Benchmark for C10H6O2S2 (P21/c)

Volume: calculated: r2SCAN+rVV10 11.05 Å³/atom | expt.: 11.78 Å³/atom (173 K, diffraction)